DFT results

## α-SnS [Pnma], -2.25% biaxial strain in the (001) plane, other dimensions held
WC results
calculated band-gap energy: 0.64 eV
observed: unstrained SnS (alpha-SnS, orthorhombic Pnma): band gap = 1.05 eV

## HfNbRuZn [I4/mmm], +3.38% shear strain between [001] and [110]
DFT-HSE06 results
wavenumber of the lowest-lying optical phonon at the Brillouin zone centre (negative if imaginary): 98.79 cm-1

## La3O4Cl [#123]
DFT-r2SCAN results
wavenumber of the lowest-lying optical phonon at the Brillouin zone centre (negative if imaginary): -27.53 cm-1
average high-frequency dielectric constant: 3.932
direction-averaged n(0): 1.983
birefringence n∥ − n⊥ relative to the optic axis: -0.169

## LiNbO3-type ZnTiO3
DFT-HSE06 results
V/N: 10.3 Å³ per atom

## Ga2BP3 [#156], -2.4% uniaxial strain along [0001]
DFT-PBEsol results
V/N: 16.9 Å³ per atom

## Ga3Al2PSb4 [#160]
DFT-r2SCAN results
a: 4.260 angstrom
lattice parameter c: 52.23 angstrom
crystal density: 4.740 g cm⁻³
⟨dNN⟩: 2.569 angstrom

## KIrSe2 [#164]
DFT-r2SCAN results
V/N: 23.2 Å³ per atom

## CuAu-ordered InCuS2 [#115]
PET-OMAD-S (machine-learned potential) results
isotropic shear modulus μ (Hill approximation): 23.34 GPa
Young's modulus (Voigt–Reuss–Hill average): 63.28 GPa
highest Γ-point phonon frequency of the simulation cell: 311.3 cm-1
Poisson's ratio νH in the Hill approximation: 0.355
longitudinal sound speed in the polycrystalline material: 4.633 km s⁻¹
transverse sound velocity vt of the polycrystalline aggregate: 2.195 km s⁻¹

## SrO3 [Aea2]
DFT-PBEsol results
V/N: 14.0 Å³ per atom

## Ti3Mo2Ni [#123], on the lattice of Ti3Mo2Al
DFT-r2SCAN results
phonon-induced electrical resistivity parallel to the basal plane at 300 K: 40.40 μΩ·cm
c-axis resistivity due to electron-phonon scattering at 300 K: 81.11 μΩ·cm
λep: 1.071
mean free path of electrons at 300 K: 1.920 nm

## MgHgZnCdTe4 [#8], -3% biaxial strain in the (010) plane, other dimensions held
SevenNet-l3i5 (machine-learned potential) results
wavenumber of the lowest-lying optical phonon at the Brillouin zone centre (negative if imaginary): 15.74 cm-1

## Ca3InO [#221]
DFT-r2SCAN results
λep: 0.382
mean free path of electrons at 300 K: 5.295 nm

## chalcopyrite AgTlSe2 [#122]
optB88-vdW results
calculated band-gap energy: 0.00 eV
observed: AgTlSe2 (phase not stated): band gap = 0.72 eV

## GaAl2NP2 [#44], at 3 GPa
PET-OMAD-S+D3(BJ) (machine-learned potential) results
V/N: 15.9 Å³ per atom

## LaFe2C2 [#139], +4.5% biaxial strain in the (001) plane
MACE-MPA-0 (machine-learned potential) results
V/N: 12.9 Å³ per atom

## beta-GaS [#194]
sX-LDA results
remark: without LO-TO splitting
highest Γ-point phonon frequency: 373 cm-1
observed: highest zone-centre phonon = 359 cm⁻¹ (layered hexagonal, Raman spectroscopy)

## Li2LaRhO4 [P2/m]
optB88-vdW results
E_form: -2.18 eV/atom

## NbSi3C4 [R3m]
DFT-r2SCAN results
electronic density of states near the Fermi level (within about 0.2 eV): 0.348 states/eV per atom

## Pb2CdSnSe4 [#160], +0.8% uniaxial strain along [0001]
DFT-PBEsol results
calculated band-gap energy: 0.16 eV

## Li2RaGeSe4 [I-42m]
DFT-HSE06 results
E_form: -1.27 eV/atom

## LaAlTe2 [#6], -3.6% uniaxial strain along [001], other dimensions held
r2SCAN+SOC results
total energy per atom referenced to zero strain: 14.21 meV/atom
stress along the uniaxial loading direction (positive for tension): -4.452 GPa

## Sr3Ca3Pt3AgAu2 [#5]
DFT-HSE06 results
E_form: -0.74 eV/atom

## NaCuZnSnSe4 [#82]
DFT (LDA) results
remark: doubtful: the gap is so narrow that the bands may be crossed or inverted
calculated smallest valence-to-conduction band gap at the same k-point: 0.102 eV

## PdF3 [R-3c], +5.4% shear strain between [1-100] and [11-20]
DFT-PBEsol results
electronic density of states near the Fermi level (within about 0.2 eV): 0.688 states/eV per atom
total energy per atom referenced to zero strain: 1.883 meV/atom
shear stress σs: 0.865 GPa